Simulation summary

Crystal	Symmetry	System	Theory	Remark	Result	measured
trigonal RuCu8Al3	P3m1, no. 156	neutral Ru on the Cu site (site 1 of 8), 36-atom cell, from the pure elements	DFT-HSE06	doubtful: it includes the strain energy of another functional's geometry	energy of formation 0.20 eV	-
tetragonal La4InTe3	I4/mmm, no. 139	Ga at the In position, 1 in 4	DFT-r2SCAN	-	substitutional energy -0.14 eV	-
FrNbF6	R-3	(11-20) surface, 8.1 Å film	DFT-HSE06	-	theoretical min. direct gap 7.664 eV	-
trigonal WMo3S6Te2	P3m1, no. 156	-	DFT (LDA)	-	theoretical maximum gap around the Fermi energy 0.272 eV; theoretical occupied-unoccupied gap 0.272 eV	-
cubic FeIr3	Pm-3m, no. 221	Pt at the Ir position, 16.7% Pt	DFT-HSE06	-	spin polarisation of the electronic states near the Fermi level 9.10 %; total magnetic moment per cell 8.463 μ_B	-
6R-TaS2	R3m	Ge substituting for S (site 3 of 4), 1 in 16	vdW-DF2	-	substitutional energy 3.31 eV	-
orthorhombic LiScTi2O6	Pmc2_1, no. 26	neutral O vacancy defect (next to 1 Li and 2 Ti), 40-atom cell	DFT-HSE06	-	average outward displacement of the defect's nearest neighbors 0.029 Å; greatest distance moved by any host atom 0.084 Å	-
(10-11) rhombohedral Rh3Sn4 surface	R-3m, no. 166	7.0 Å film	DFT-r2SCAN	-	E_vac − E_F 4.43 eV	-
orthorhombic La2Zn4SnGe3	C222, no. 21	Al at the Ge position (4-fold site), 1 in 9	HISS	-	DOS near E_F (about ±0.4 eV) 0.305 states/eV per atom	-
InSiTeS2	-	free-standing 2D crystal	HSEsol	-	harmonic mean of the directional hole effective masses 0.646 mₑ	-
monoclinic Rb2Ga2As2O	C2/m, no. 12	-	DFT-PBEsol	-	incompressibility 32 GPa	-
tetragonal AgHg2BSe4	I-4, no. 82	K at the Ag position, 1 in 4	BEEF-vdW	doubtful: it includes the strain energy of another functional's geometry	substitutional energy -0.93 eV	-
cubic CrMnIrSi	F-43m, no. 216	-	SevenNet-0 (machine-learned potential)	-	incompressibility 246 GPa	-
tetragonal Co2HfSi2	I4/mmm, no. 139	Rh at the Si position, 1 in 10	SevenNet-0 (machine-learned potential)	-	substitutional energy 1.33 eV	-
orthorhombic cadmium metastannate (CdSnO3)	Pnma, no. 62	Ga at the Sn position, 1 in 8	SevenNet-l3i5 (machine-learned potential)	-	substitutional energy 0.99 eV	-
(11-20) trigonal CsMoTeO6 surface	P312, no. 149	8.0 Å film	DFT-HSE06	-	DOS near E_F (about ±0.2 eV) 0.209 states/eV per atom	-
hexagonal SrMgCu2	P6_3/mmc, no. 194	neutral Cu on the Mg site, 32-atom cell	r2SCAN-L	-	DOS near E_F (about ±0.4 eV) 0.463 states/eV per atom	-
Rb2ThAg2Se4	C2/m	-	DFT-HSE06	-	theoretical maximum gap around the Fermi energy 1.987 eV; theoretical occupied-unoccupied gap 1.987 eV	-
(11-20) rhombohedral MgCdZn3Te5 surface	R3m, no. 160	4.4 Å film	DFT-HSE06	-	theoretical min. direct gap 3.178 eV	-
Hf3Ir2PdZnIn2	Amm2	-	DFT-r2SCAN	-	density ρ 13.57 g/cm3; average nearest-neighbor distance ⟨d_NN⟩ 2.688 Å; unit cell dimension a 3.249 Å; b lattice parameter 13.10 Å; lattice constant c 7.594 Å; Hf–neighbour distance averaged over the 13 closest atoms 3.025 Å	-
monoclinic Ta4VS8	Cm, no. 8	-	DFT-PBEsol	-	DOS near E_F (about ±0.4 eV) 0.595 states/eV per atom; spin polarisation of the electronic states near the Fermi level 15.39 %; highest spin moment of any atom 0.627 μ_B	-
stannite-type copper cobalt tin selenide	-	vanadium at the Sn position, 1 in 4	MACE-MPA-0 (machine-learned potential)	-	substitutional energy -0.06 eV	-
tetragonal Sr3CaS4	P4/mmm, no. 123	-	DFT-r2SCAN	-	unit cell dimension a 4.222 Å; lattice constant c 11.91 Å	-
chalcopyrite CuInSe2	I-42d	Ag substituting for Cu, 1 in 10	HISS	-	theoretical maximum gap around the Fermi energy 1.213 eV; theoretical occupied-unoccupied gap 1.213 eV	undoped CuInSe2 (chalcopyrite, I-42d): band gap 1.04 eV (single crystal, 300 K, spectroscopic ellipsometry)
Sr2H2BrI	P4mm	Te substituting for I, 1 in 8	MGGAC	-	total magnetic moment per cell 0.997 μ_B	-
trigonal Ca2Cu4SiGe	P-3m1, no. 164	-	DFT-r2SCAN	-	E_form -0.32 eV atom⁻¹	-
orthorhombic Hf6Zr2CN7	Pmmm, no. 47	neutral Zr vacancy defect (next to 2 C and 4 N), 32-atom cell	DFT-PBEsol	-	DOS near E_F (about ±0.4 eV) 0.242 states/eV per atom	-
(11-20) hexagonal Ba2Au2SnAs surface	P-6m2, no. 187	4.6 Å film	DFT-PBEsol	-	E_vac − E_F 3.45 eV	-
rock-salt CrN	Fm-3m	Mg substituting for Cr, 1 in 16	DFT-PBEsol	not the ground state; doubtful: the k-mesh, or the interpolation on it, may be too coarse	ΔV_atom/V_atom 0.360 %	-
Ca4AsP7	Cm	-	DFT-PBEsol	-	DOS near E_F (about ±0.4 eV) 0.186 states/eV per atom; highest zone-center phonon frequency of the computed cell 383.2 cm⁻¹	-
NbAu	Cmme	(100) surface, 5.4 Å film	MS-PBEl	-	E_vac − E_F 4.12 eV	-
(100) tetragonal In4AlN5 surface	I-4m2, no. 119	6.9 Å film	DFT (LDA)	doubtful: the cells may differ in a second way, such as a distortion that only some of them made, so their differences needn't come from the stated change	E_vac − E_CBM 4.95 eV	-